{"compound": "rhombohedral Cd2SSe", "space_group": "#160", "method": "PET-OMat-S (machine-learned potential)", "remark": "without LO-TO splitting", "highest zone-center phonon frequency [cm⁻¹]": 246}
{"compound": "orthorhombic AgCuO", "space_group": "#67", "method": "PBE+D3", "volume [Å³ per atom]": 15.6}
{"compound": "wurtzite AlN", "space_group": "#186", "system": "ε_biax = -0.75% in the (0001) plane", "method": "LAK", "energy relative to the unstrained cell [meV/atom]": 1.938, "mean in-plane stress, positive in tension [GPa]": -3.874}
{"compound": "SnGe", "space_group": "P3m1", "method": "PBEsol", "lattice constant a [Å]": 4.309, "lattice constant c [Å]": 14.22, "density [g/cm³]": 5.560, "mean distance to the nearest neighbour [Å]": 2.609, "shortest distance from Ge to its first shell of neighbours [Å]": 2.496, "longest distance from Ge to its first shell of neighbours [Å]": 2.642}
{"compound": "orthorhombic Al3C3Mo4Sc2", "space_group": "#63", "system": "ε_biax = +1.6% in the (001) plane", "method": "PBE", "lattice constant a [Å]": 9.544, "lattice constant b [Å]": 5.471, "lattice constant c [Å]": 13.39, "density [g/cm³]": 5.610, "mean distance to the nearest neighbour [Å]": 2.286, "shortest distance from Al to its first shell of neighbours [Å]": 2.740}
{"compound": "tetragonal AsNb", "space_group": "#109", "lab value": "bulk modulus 179.6 GPa (tetragonal, powder, 300 K, high-pressure XRD)", "method": "PBE+D3(BJ)-ATM", "bulk modulus [GPa]": 175}
{"compound": "tetragonal Ge5Si4Sn", "space_group": "#119", "system": "+1% [001] uniaxial strain", "method": "PBEsol", "volume [Å³ per atom]": 22.6}
{"compound": "alpha-NaS", "system": "ε_biax = +1.6% in the (0001) plane", "method": "PBE+D3(BJ)", "mean electron effective mass [electron masses]": 0.38}
{"compound": "zinc-blende InP", "space_group": "F-43m", "system": "+2.4% shear strain between [110] and [001]", "method": "Vashishta (force field)", "energy relative to the unstrained cell [meV/atom]": 1.682, "shear stress [GPa]": 0.888}
{"compound": "trigonal CrMoN2", "space_group": "#164", "system": "+2.25% axial strain along [1-100] at fixed cross-section", "method": "BLYP", "density of states within about 0.2 eV of the Fermi level [states/eV per atom]": 0.765, "mean Fermi velocity [10⁵ m/s]": 3.858, "energy relative to the unstrained cell [meV/atom]": 7.881, "uniaxial stress, positive in tension [GPa]": 10.71}
{"compound": "trigonal MgO2Zn", "space_group": "#156", "method": "MACE-MPA-0+D3(BJ) (machine-learned potential)", "bulk modulus [GPa]": 135}
{"compound": "orthorhombic AlInN6Sc3Y", "space_group": "#25", "method": "LDA", "mean electron effective mass [electron masses]": 0.35}
{"compound": "rhombohedral MnO", "space_group": "#166", "system": "(0001) biaxial strain, ε∥ = -3%, ε⊥ = 0", "method": "PBE", "mean distance to the nearest neighbour [Å]": 2.174, "shortest distance from Mn to its first shell of neighbours [Å]": 2.174, "longest distance from Mn to its first shell of neighbours [Å]": 2.174}
{"compound": "zinc-blende CdTe", "space_group": "F-43m", "lab value": "highest zone-centre phonon 141 cm⁻¹ (Raman scattering)", "method": "PW91", "remark": "without LO-TO splitting", "highest zone-center phonon frequency [cm⁻¹]": 134}
{"compound": "rhombohedral CdMgS2", "space_group": "#160", "method": "PBE", "density [g/cm³]": 3.412, "mean distance to the nearest neighbour [Å]": 2.489, "lattice constant a [Å]": 4.108, "lattice constant c [Å]": 20.07, "mean distance from the S site to its 4 nearest neighbours [Å]": 2.514}
{"compound": "orthorhombic AlSb", "space_group": "#63", "method": "r2SCAN+D3(BJ)", "density of states within about 0.4 eV of the Fermi level [states/eV per atom]": 0.297}
{"compound": "monoclinic N4NbTi2V", "space_group": "#12", "system": "(100) biaxial strain, ε∥ = +1.6%, ε⊥ = 0", "method": "PBEsol", "density of states within about 0.2 eV of the Fermi level [states/eV per atom]": 0.492, "energy relative to the unstrained cell [meV/atom]": 10.06, "mean in-plane stress, positive in tension [GPa]": 10.46}
{"compound": "trigonal FePt5", "space_group": "#164", "method": "r2SCAN", "density of states within about 0.2 eV of the Fermi level [states/eV per atom]": 1.049, "spin polarisation near the Fermi level [%]": -17.76, "largest spin moment on one atom [μB]": 3.407}
{"compound": "orthorhombic CoCu6Ni2Pt3", "space_group": "#25", "system": "(100) biaxial strain, ε∥ = +2.4%, ε⊥ = 0", "method": "PBEsol", "mean distance to the nearest neighbour [Å]": 2.588, "shortest distance from Ni to its first shell of neighbours [Å]": 2.598, "longest distance from Ni to its first shell of neighbours [Å]": 2.684}
{"compound": "L10 NiFe", "space_group": "P4/mmm", "lab value": "Fe0.5Ni0.5 (alloy, Fm-3m): saturation moment per atom 1.56 μB (single crystal, 300 K, disordered, volume magnetization)", "method": "PBEsol", "net magnetic moment [μB per atom]": 1.60}
{"compound": "trigonal F6GeK2", "lab value": "volume 14.13 Å³/atom (diffraction)", "method": "PET-OMAD-S (machine-learned potential)", "volume [Å³ per atom]": 14.3}
{"compound": "orthorhombic CoIrRuW", "space_group": "#47", "system": "-0.75% [100] uniaxial strain", "method": "PBEsol", "remark": "without LO-TO splitting", "highest zone-center phonon frequency [cm⁻¹]": 220}
{"compound": "rhombohedral GaMnOsPt", "space_group": "#160", "system": "+3% [0001] uniaxial strain", "method": "PBE", "net magnetic moment [μB per atom]": 0.00}
{"compound": "In2Ga6Te3Se5", "space_group": "P3m1", "system": "at 2 GPa", "method": "SevenNet-l3i5+D3(BJ) (machine-learned potential)", "volume [Å³ per atom]": 26.5}
{"compound": "tetragonal Al3NSb2", "space_group": "#119", "method": "SevenNet-l3i5 (machine-learned potential)", "remark": "doubtful: it relaxed to a cell whose proportions differ from the given one's by over 8%", "formation energy [eV per atom]": -0.18}
{"compound": "orthorhombic Ba3O9SnTi2", "space_group": "#65", "system": "+2.4% [100] uniaxial strain", "method": "r2SCAN", "lattice constant a [Å]": 5.845, "lattice constant b [Å]": 17.06, "lattice constant c [Å]": 4.021, "density [g/cm³]": 6.379, "mean distance to the nearest neighbour [Å]": 2.160, "shortest distance from Ba to its first shell of neighbours [Å]": 2.764}
{"compound": "WMoS2Te2", "space_group": "P3m1", "system": "-0.8% uniaxial strain along [1-100]", "method": "rev-vdW-DF2", "volume [Å³ per atom]": 21.4}
{"compound": "orthorhombic N3NbTaZr", "space_group": "#44", "system": "+1% axial strain along [100] at fixed cross-section", "method": "rev-vdW-DF2", "density of states within about 0.2 eV of the Fermi level [states/eV per atom]": 0.381}
{"compound": "rhombohedral As2In7P5", "space_group": "#160", "system": "+2.4% [0001] uniaxial strain", "method": "GFN1-xTB (tight binding)", "volume [Å³ per atom]": 27.2}
{"compound": "hexagonal BiLiO2", "space_group": "#187", "method": "r2SCAN+D3(BJ)", "formation energy [eV per atom]": -1.45}
{"compound": "ScNbO4", "space_group": "P-4m2", "method": "PBEsol", "formation energy [eV per atom]": -3.05}
{"compound": "BaHg", "space_group": "Pm-3m", "system": "+2% biaxial strain in the (001) plane", "method": "PBE+D4", "remark": "without LO-TO splitting", "highest zone-center phonon frequency [cm⁻¹]": 70}